Computed values

TM predicts that orthorhombic CoNi5Cu10 (Cmmm, No. 65) has a net magnetic moment of 0.17 μB per atom.
HISS predicts that Hf2NbNi4Ge4 (Immm) has a volume of 14.2 Å³ per atom.
r²SCAN predicts that tetragonal Sr3HfTiO7 (I4mm, No. 107) ((110)-plane biaxial strain: +2.25%) has a lattice constant a of 4.034 Å, a lattice constant c of 21.04 Å, a density of 5.835 g/cm³, a mean distance to the nearest neighbour of 2.161 Å, a shortest distance from Ti to its first shell of neighbours of 1.943 Å and a longest distance from Ti to its first shell of neighbours of 2.017 Å.
PBEsol predicts that trigonal GaAlPSb (P3m1, No. 156) (+2.25% shear deformation between [0001] and [11-20]) has a lowest optical phonon at the zone centre (negative if imaginary) of 51.43 cm⁻¹.
r²SCAN gives orthorhombic SrLi2Ni (Cmcm, No. 63) a density of 2.969 g/cm³, a mean distance to the nearest neighbour of 2.733 Å, a lattice constant a of 4.156 Å, a lattice constant b of 10.78 Å, a lattice constant c of 7.998 Å and a mean distance from the Ni site to its 6 nearest neighbours of 2.643 Å.
PBEsol gives trigonal SrCd3Au4 (P3m1, No. 156) a lowest optical phonon at the zone centre (negative if imaginary) of 31.78 cm⁻¹.
PBE0 gives orthorhombic BaCaTi2O6 (Amm2, No. 38) a theoretical smallest direct gap of 4.583 eV.
HSE06 predicts that orthorhombic CuCo (Pmma, No. 51) has a net magnetic moment of 1.07 μB per atom.
r2SCAN+D4 gives triclinic C20H14N2O8 (P-1, No. 2) (at 4 GPa) a volume of 8.1 Å³ per atom. Measurements on C20H14N2O8 (P-1) at ambient pressure find a volume of 9.84 Å³/atom (296 K, diffraction).
HSE06 predicts that monoclinic BaLaNiSbO6 (Cm, No. 8) (at 8 GPa) has a net magnetic moment of 0.20 μB per atom.
r²SCAN predicts that trigonal Nb2SSeTe2 (P3m1, No. 156) (P3m1 configuration, 31% heteroatomic pairs) has a density of states within about 0.4 eV of the Fermi level of 0.726 states/eV per atom.
r2SCAN+SOC gives Rb2AgRuF6 (Fm-3m) a largest spin moment on one atom of 0.820 μB and a largest orbital moment on one atom, in size of 0.418 μB.
vdW-DF2 predicts that cubic Ba2IrO6 (Fm-3m, No. 225) has a density of states within about 0.2 eV of the Fermi level of 0.636 states/eV per atom.
SG4 predicts that SnPtTe4 (Imma) has a volume of 29.7 Å³ per atom.
BEEF-vdW gives tetragonal BeMgO2 (I-42d, No. 122) a bulk modulus of 151 GPa.
LDA gives monoclinic Mo4Se3Te5 (Cm, No. 8) (remark: doubtful: it includes the strain energy of another functional's geometry) a formation energy of -0.38 eV per atom.
HSE03 gives cubic Sr3ZnO4 (Pm-3m, No. 221) a mean electron effective mass of 0.19 electron masses.
r²SCAN gives hexagonal TaCo3B2 (P6/mmm, No. 191) a volume of 9.7 Å³ per atom.
r²SCAN predicts that trigonal MgHg5Te6 (P3m1, No. 156) (+1% axial strain in the [11-20] direction) has a lattice constant a of 4.628 Å, a lattice constant c of 22.75 Å, a density of 7.002 g/cm³, a mean distance to the nearest neighbour of 2.837 Å, a shortest distance from Mg to its first shell of neighbours of 2.807 Å and a longest distance from Mg to its first shell of neighbours of 2.816 Å.
LDA (VWN) gives hexagonal W3ZrS8 (P-6m2, No. 187) a density of states within about 0.4 eV of the Fermi level of 0.145 states/eV per atom.
SevenNet-0 (machine-learned potential) predicts that kaliochalcite (KH3Cu2S2O10) has a lowest optical phonon at the zone centre (negative if imaginary) of -414.6 cm⁻¹.
SCAN gives tetragonal Li8Zn (I4/mmm, No. 139) (remark: doubtful: the k-mesh, or the interpolation on it, may be too coarse) a density of states within about 0.2 eV of the Fermi level of 0.391 states/eV per atom.
r2SCAN+rVV10 gives monoclinic Ta3RhCo4Ir4 (P2/m, No. 10) (remark: doubtful: the cells may be in different spin or electronic states, so their differences needn't come from the stated change) a density of states within about 0.4 eV of the Fermi level of 0.609 states/eV per atom.
vdW-DF-C09 gives BaMgTe2 (P4/mmm) (remark: without LO-TO splitting) a highest zone-center phonon frequency of 157 cm⁻¹.